Compound & Space group & Case & Theory & Remark & Result & measured \\
\hline
orthorhombic Mo₅WC₆ & No. 38 & -1% uniaxial deformation along [001] & MACE-MPA-0 (machine-learned potential) & - & energy relative to the unstrained structure 1.486 meV atom⁻¹; uniaxial normal stress (compression negative) -4.651 GPa & - \\
hexagonal AlInO₃ & No. 194 & at the lattice parameters of InGaO₃ & GGA-PBE & without LO-TO splitting & top zone-centre optical mode 674 1/cm & - \\
LiCaAuAl & F-43m & - & GGA-PBEsol & - & DOS within ~0.2 eV of E_F 0.470 states/eV per atom; ⟨v_F⟩ 5.239 10⁵ m/s & - \\
monoclinic ZnHg₂Te₃ & No. 5 & - & GGA-PBEsol & - & formation energy from the elements -0.16 eV atom⁻¹ & - \\
hexagonal Be₃AlPBi₂ & No. 187 & - & SevenNet-0 (machine-learned potential) & - & average volume per atom 19.9 Å³ per atom & - \\
monoclinic Al₃GaSc₂N₆ & No. 8 & +2% strain along [001], no Poisson relaxation & GGA-PBEsol & - & electron band mass 0.28 m_0 & - \\
HfRh3 & Pm-3m & - & GGA-PBE & - & DOS within ~0.2 eV of E_F 0.857 states/eV per atom; ⟨v_F⟩ 4.400 10⁵ m/s & - \\
trigonal WTaS₃Se & No. 156 & ε_biax = +0.5% in the (0001) plane & GGA-PBE & - & calculated band gap 0.00 eV & - \\
L12 Ni₃Mn & No. 221 & ε_biax = -2.25% in the (001) plane & MEAM (force field) & - & energy relative to the unstrained structure 8.109 meV atom⁻¹; mean in-plane normal stress in the tension-positive convention -5.321 GPa & - \\
cubic PtGeAs & No. 216 & - & DFT-LDA & - & K_0 144 GPa & - \\
monoclinic ordered Mg₀.₂₅Zn₀.₇₅O & No. 8 & - & GGA-PBEsol & - & calculated smallest direct gap 1.250 eV & Mg0.25Zn0.75O (alloy, P63mc): band gap = 3.83 eV (film, optical absorption) \\
monoclinic Pb₃Sb & No. 6 & - & GGA-PBEsol & - & mean distance between the lead site and the 6 closest atoms 3.356 Å & - \\
GaB3N3P & P3m1 & - & PET-OMAD-S+D3(BJ) (machine-learned potential) & - & lowest q = 0 optical phonon frequency ν_opt (minus sign if imaginary) -38.95 1/cm & - \\
monoclinic Nb₂TaPO₁₀ & No. 6 & - & GGA-PBE & doubtful & electron band mass 1.60 m_0 & - \\
orthorhombic Ni₅Co₄Fe₂Mn & No. 47 & at a pressure of 8 GPa & GGA-PBE & - & DOS within ~0.4 eV of E_F 1.010 states/eV per atom; spin polarization P close to the Fermi level -7.81 %; highest spin moment of any atom 2.677 μB & - \\
Ge2Sc2O5 & P-3m1 & - & DFT-LDA & - & electron band mass 0.61 m_0 & - \\